Fe2PdBr8 (C2/m) was studied in r²SCAN+U+rVV10, where its largest atomic moment equals 3.83 μB, its magnetisation equals 0.00 T and its lead of parallel spins over the best other order equals -13 meV per magnetic atom. RbPtCrF6 (F-43m) was studied in r²SCAN, where its largest atomic moment equals 2.50 μB, its magnetisation equals 0.41 T and its lead of parallel spins over the best other order equals 29.8 meV per magnetic atom. Within r²SCAN, Np2Tc3Si4 (P21/c) is found to have a largest atomic moment of 3.40 μB, a magnetisation of 0.53 T, a size of the spin polarisation at Fermi level of 40 % and a lead of parallel spins over the best other order of 5 meV per magnetic atom. KVMoCl6 (P3) was studied in r²SCAN+U+rVV10, where its largest atomic moment equals 2.41 μB, its magnetisation equals 0.00 T and its lead of parallel spins over the best other order equals -148 meV per magnetic atom. NaRuO3 (C2/m) was studied in r²SCAN+rVV10, where its largest atomic moment equals 1.37 μB and its magnetisation equals 0.00 T. Within r²SCAN, Cr2RhIr (P63/mmc) is found to have a largest atomic moment of 2.86 μB, a magnetisation of 0.00 T, a size of the spin polarisation at Fermi level of 0.0 % and a lead of parallel spins over the best other order of -411 meV per magnetic atom. L10 MnPd (P4/mmm) was studied in r²SCAN, where its largest atomic moment equals 4.12 μB, its magnetisation equals 0.00 T, its size of the spin polarisation at Fermi level equals 0.0 % and its lead of parallel spins over the best other order equals -162.4 meV per magnetic atom. Experiment gives MnPd (CuAuI type, P4/mmm) an ordered moment of 4.4 μB (for Mn, 298 K, neutron diffraction). Within r²SCAN+U, FeOF (iron oxyfluoride) (Pmn21) is found to have a largest atomic moment of 3.86 μB, a magnetisation of 0.00 T and a lead of parallel spins over the best other order of -227 meV per magnetic atom. In experiments on FeOF (P42/mnm), the ordered moment is 4.8 μB (for Fe, 4.2 K). Within r²SCAN+U, Ba2CoRhO6 (Fm-3m) is found to have a largest atomic moment of 2.70 μB, a magnetisation of 0.54 T, a size of the spin polarisation at Fermi level of 100 % and a lead of parallel spins over the best other order of 28 meV per magnetic atom. Gd6SiSb2 (P-62m) was studied in GGA-PBE, where its largest atomic moment equals 7.34 μB, its magnetisation equals 2.16 T, its size of the spin polarisation at Fermi level equals 79 % and its lead of parallel spins over the best other order equals 33 meV per magnetic atom. Within r²SCAN+U+rVV10, LiMnPO4·6H2O (R3) (remark: the magnetic order is undecided) is found to have a largest atomic moment of 4.30 μB, a magnetisation of 0.00 T and a lead of parallel spins over the best other order of 0.0 meV per magnetic atom. Within GGA-PBE, Cs2CoSiO4 (I-4) is found to have a largest atomic moment of 2.36 μB, a magnetisation of 0.00 T and a lead of parallel spins over the best other order of -2 meV per magnetic atom. Sr2ScRuO6 (I4/m) was studied in r²SCAN, where its largest atomic moment equals 1.54 μB, its magnetisation equals 0.00 T and its lead of parallel spins over the best other order equals -63.7 meV per magnetic atom. Experimentally, Sr2ScRuO6 (P21/c) has an ordered moment of 1.97 μB (for Ru, 3 K, neutron powder diffraction). Within r²SCAN, CsFe(CO3)2 (R-3c) is found to have a largest atomic moment of 3.96 μB, a magnetisation of 0.00 T and a lead of parallel spins over the best other order of -31 meV per magnetic atom. Within r²SCAN, K2CoMnO4 (P4mm) is found to have a largest atomic moment of 3.04 μB, a magnetisation of 0.40 T, a size of the spin polarisation at Fermi level of 59 % and a lead of parallel spins over the best other order of -49 meV per magnetic atom. Within GGA-PBE, Nb2VGa (P42/mmc) is found to have a largest atomic moment of 0.68 μB, a magnetisation of 0.18 T, a size of the spin polarisation at Fermi level of 7 % and a lead of parallel spins over the best other order of 4.3 meV per magnetic atom. Within r²SCAN, Cs3Na2Os2O11 (P1) (remark: the magnetic order is undecided) is found to have a largest atomic moment of 0.75 μB, a magnetisation of 0.03 T and a lead of parallel spins over the best other order of 0.0 meV per magnetic atom. Co2SiO4 (cobalt(II) orthosilicate) (Fd-3m) was studied in r²SCAN, where its largest atomic moment equals 2.55 μB. In experiments on Co2SiO4 (Pnma), the ordered moment is 3.9 μB (for Co, 4.2 K, Co1 (4a) site, neutron diffraction). Within r²SCAN+rVV10, NiPSe3 (nickel phosphorus triselenide) (R-3) is found to have a largest atomic moment of 1.33 μB, a magnetisation of 0.00 T and a lead of parallel spins over the best other order of -47 meV per magnetic atom. Sr4MgCrO4(CO3)2 (C2) was studied in r²SCAN+U+rVV10, where its largest atomic moment equals 2.87 μB, its magnetisation equals 0.00 T and its lead of parallel spins over the best other order equals -6 meV per magnetic atom. Within r²SCAN, CoNi2 (Immm) is found to have a largest atomic moment of 2.03 μB, a magnetisation of 1.20 T, a size of the spin polarisation at Fermi level of 64 % and a lead of parallel spins over the best other order of 92 meV per magnetic atom. K2RuO4 (potassium ruthenate) (P-62m) was studied in r²SCAN, where its largest atomic moment equals 0.81 μB, its magnetisation equals 0.00 T and its lead of parallel spins over the best other order equals -79.2 meV per magnetic atom. Within r²SCAN+rVV10, CoTaTe (P4/nmm) (remark: the magnetic order is undecided) is found to have a largest atomic moment of 0.95 μB, a magnetisation of 0.09 T, a size of the spin polarisation at Fermi level of 32 % and a lead of parallel spins over the best other order of 2 meV per magnetic atom. Within r²SCAN, Li3Fe3Sb2O12 (P1) is found to have a largest atomic moment of 3.86 μB, a magnetisation of 0.00 T and a lead of parallel spins over the best other order of -8 meV per magnetic atom.